Na4Mn4PAs3 [P4mm] (+1.6% biaxial strain in the (100) plane, other dimensions held) was studied in PBEsol, where its highest spin moment of any atom equals 3.339 μB, its energy relative to the unstrained structure equals 2.775 meV atom⁻¹ and its average in-plane stress (tensile positive) equals 1.573 GPa. Within PBE+U, γ-nickel(II) orthosilicate (alternating spin-up and spin-down (001) planes) is found to have a highest spin moment of any atom of 1.720 μB. Measurements on Ni2SiO4 (Pnma) find an ordered moment of 2.08 μB (for Ni, 2 K, neutron powder diffraction). A nanosheet of CoCrS₂Br₂ was studied in HSE06, where its highest spin moment of any atom equals 3.031 μB. molybdenum rhenium selenide (MoReSe₄) [P6̄m2] was studied in rev-vdW-DF2 (remark: doubtful), where its highest spin moment of any atom equals 0.281 μB. Hf₃Cr₂InGa₅ intermetallic [Pmmn] was studied in PBE, where its highest spin moment of any atom equals 0.250 μB. Within r2SCAN, neodymium nickel oxide (Nd₂NiO₄) [I4/mmm] (remark: not the ground state) is found to have a highest spin moment of any atom of 2.981 μB. In experiments on Nd2NiO4 (P42/ncm), the ordered moment is 3.2 μB (for Nd, at 1.5 K, by neutron diffraction, on a polycrystal). barium iron tantalum oxide (Ba₃FeTa₂O₉) [C2/m] was studied in r2SCAN, where its highest spin moment of any atom equals 3.660 μB. cesium manganese sulfide (Cs₂MnS₂) [Ibam] (+2% strain along [001], no Poisson relaxation) was studied in PBE, where its highest spin moment of any atom equals 4.101 μB, its energy relative to the unstrained structure equals 1.894 meV atom⁻¹ and its uniaxial tensile stress (negative in compression) equals 0.856 GPa. Within rev-vdW-DF2, BaMnAsCl [Cm] (+3.6% (001) biaxial strain) is found to have a highest spin moment of any atom of 4.088 μB, an energy relative to the unstrained structure of 14.47 meV atom⁻¹ and an average in-plane stress (tensile positive) of 2.196 GPa. MnPSe3 [R-3] was studied in HSE06 (remark: not the ground state), where its highest spin moment of any atom equals 4.445 μB. When it is measured, the ordered moment is 3.6 μB (for Mn, 1.5 K, neutron powder diffraction). Within PBE, Ta3V3Ga5 [P63/mmc] is found to have a highest spin moment of any atom of 0.000 μB. Within PBEsol, barium cobalt fluoride (BaCoF₄) [Cmc2₁] ((001) in-plane biaxial strain of +1%, no out-of-plane cell relaxation) is found to have a highest spin moment of any atom of 2.680 μB, an energy relative to the unstrained structure of 0.722 meV atom⁻¹ and an average in-plane stress (tensile positive) of 1.452 GPa. Experiment gives unstrained BaCoF4 (Cmc21) an ordered moment of 3.4 μB (for Co, 4.7 K). K₂V₂B₂O₇ [P3̄1c] was studied in r2SCAN, where its highest spin moment of any atom equals 1.780 μB. silver zinc manganese fluoride (Ag₂ZnMnF₇) [Imma] was studied in r2SCAN, where its highest spin moment of any atom equals 3.760 μB. Within PBEsol, rubidium manganese telluride (Rb₂MnTe₂) [Ibam] (-2.25% (001) biaxial strain) is found to have a highest spin moment of any atom of 4.062 μB, an energy relative to the unstrained structure of 5.494 meV atom⁻¹ and an average in-plane stress (tensile positive) of -0.958 GPa. Within r2SCAN, H₄MnO₂Br₂ [C2/m] (remark: not the ground state) is found to have a highest spin moment of any atom of 4.543 μB.